Calculated properties

Ru4PtGa5 (space group #123) by PET-MAD-S 1.6 (machine-learned potential) -> volume 13.7 Å^3/atom
Ca3AsBrCl2 (space group #123) by BEEF-vdW -> volume 29.1 Å^3/atom
wurtzite-stannite copper zinc germanium sulfide (space group #31), under uniaxial strain of -1.6% in the [010] direction by r2SCAN meta-GGA -> volume 18.4 Å^3/atom
Ti2Ir3CuSi4 (space group #115) by r2SCAN meta-GGA -> volume 14.7 Å^3/atom
pyrochlore-type lanthanum zirconate, at 6 gigapascals by HSE12 -> volume 13.7 Å^3/atom [experiment: La2Zr2O7 (Fd-3m) at ambient pressure: volume 14.35 Å³/atom (diffraction)]
Y3HfZn2Al6 (space group R3m) by r2SCAN meta-GGA -> volume 19.0 Å^3/atom
Cs2PbHgCl6 (space group #225), under uniaxial strain of -2.4% in the [111] direction by PET-MAD-S 1.6+D3(BJ) (machine-learned potential) -> volume 32.3 Å^3/atom
Ga4Al4P5As3 (space group #156) by optPBE-vdW -> volume 22.1 Å^3/atom
Mn2Mo3Pt2Ni3 (space group #123) by PET-OMat-S (machine-learned potential) -> volume 13.7 Å^3/atom
C3H7SbO2 (space group P-1) by rVV10 -> volume 11.4 Å^3/atom
Nb2Se5 (space group #59) by r2SCAN+rVV10 -> volume 31.8 Å^3/atom
δ-Pd2Al3 by HSE06 hybrid DFT -> volume 15.9 Å^3/atom
CoNi2Sb8 (space group #2) by r2SCAN meta-GGA -> volume 22.3 Å^3/atom
Hf3PdCoCuAl3 (space group P-6) by DFT (PBEsol) -> volume 15.9 Å^3/atom
BaCa5O6 (space group #12), +1.5% biaxial strain parallel to (001) by DFT (PBEsol) -> volume 15.1 Å^3/atom
W2VCo2Si4 (space group #156) by DFT (PBEsol) -> volume 14.2 Å^3/atom
UNi2Sn (space group #225) by CHGNet 0.3.0 (machine-learned potential) -> volume 16.9 Å^3/atom [experiment: volume 17.05 Å³/atom (diffraction)]
Hf3NbO8 (space group #65), under uniaxial strain of +2% in the [001] direction by r2SCAN meta-GGA -> volume 10.7 Å^3/atom
Pb2CdZnSe4 (space group #6), at 2 gigapascals by HSE06 hybrid DFT -> volume 29.8 Å^3/atom
SrCaMg4Al4N8 (space group #1), +0.75% biaxial strain parallel to (001) by DFT (PBEsol) -> volume 12.3 Å^3/atom
Ag10Au2In3Bi (space group #47) by MACE-MPA-0 (machine-learned potential) -> volume 19.6 Å^3/atom
Pt6Al (space group R-3) by PET-OMat-S (machine-learned potential) -> volume 15.5 Å^3/atom
CaRu2BGe2 (space group #123) by LAK -> volume 16.3 Å^3/atom
1T-HfS2 (space group P-3m1) by optB88-vdW -> volume 22.4 Å^3/atom
In3GaTe3Se (space group #8), under uniaxial strain of -1.5% in the [010] direction by r2SCAN meta-GGA -> volume 27.8 Å^3/atom
MgHg2ZnSe4 (space group #160) by DFT (PBEsol) -> volume 26.6 Å^3/atom
Ni2Ag2In5Bi (space group P3m1), at 0.5 GPa by DFT-LDA -> volume 20.0 Å^3/atom
U2Pt2In (space group #127) by DFT (PBEsol) (remark: not the ground state) -> volume 21.1 Å^3/atom
delafossite ScCuO2 (space group #166), +1.5% biaxial strain parallel to (0001) by PBEsol+U -> volume 12.8 Å^3/atom [experiment: unstrained ScCuO2 (R-3m): volume 12.75 Å³/atom (diffraction)]
Gd3Ag3Si2Ge (space group #189) by PET-OMat-S (machine-learned potential) -> volume 21.1 Å^3/atom
sulfur dioxide (space group #41) by r2SCAN+D3(BJ) -> volume 16.9 Å^3/atom [experiment: volume 18.45 Å³/atom (143 K, diffraction)]
Sc2SbS (space group #59) by r2SCAN+D3(BJ)-ATM -> volume 21.6 Å^3/atom